Simulation summary

crystal  space group  system  theory  remark  result  experimental value
Heusler Co<sub>2</sub>FeIn  Fm-3m, No. 225  under biaxial strain of -1.5% in the (001) plane  DFT (PBE)  -  computed bandgap 0.00 eV  -
ClNZr  R-3m, No. 166  -  PBE+D3(BJ)  -  lowest zone-center optical phonon frequency (negative if imaginary) 123.4 1/cm; average ε<sub>∞</sub> 5.605; mean long-wavelength refractive index 2.368; optical anisotropy Δn (n<sub>e</sub> − n<sub>o</sub>) -0.461  electronic permittivity 5 (in the basal plane, optical reflectivity)
C<sub>6</sub>HfTa<sub>5</sub>  P-3m1, No. 164  -  PET-MAD-S 1.6 (machine-learned potential)  -  V/N 11.3 Å^3/atom  -
Ba<sub>2</sub>O<sub>6</sub>SnZr  P4/mmm, No. 123  -  MACE-MPA-0 (machine-learned potential)  -  formation energy per atom -2.86 eV per atom  -
Al<sub>3</sub>N<sub>8</sub>Sc<sub>3</sub>Y<sub>2</sub>  Cm, No. 8  -  DFT (PBE)  -  formation energy per atom -1.41 eV per atom  -
CSTa<sub>2</sub>  R-3m, No. 166  ε<sub>biax</sub> = -3.6% in the (10-10) plane, all other strains zero  DFT (PBEsol)  -  average distance from each atom to its closest neighbor 2.226 Å; shortest C–neighbor distance in the first coordination shell 2.120 Å; longest C–X distance (X = first-shell neighbor) 2.152 Å  -
beta-Sn3N4  P63/m  -  PBE+D3(BJ)  without LO-TO splitting  ω<sub>max</sub>(Γ) 736 1/cm  -
La<sub>2</sub>O<sub>6</sub>ScY  P3m1, No. 156  -  SevenNet-l3i5 (machine-learned potential)  -  V/N 14.6 Å^3/atom  -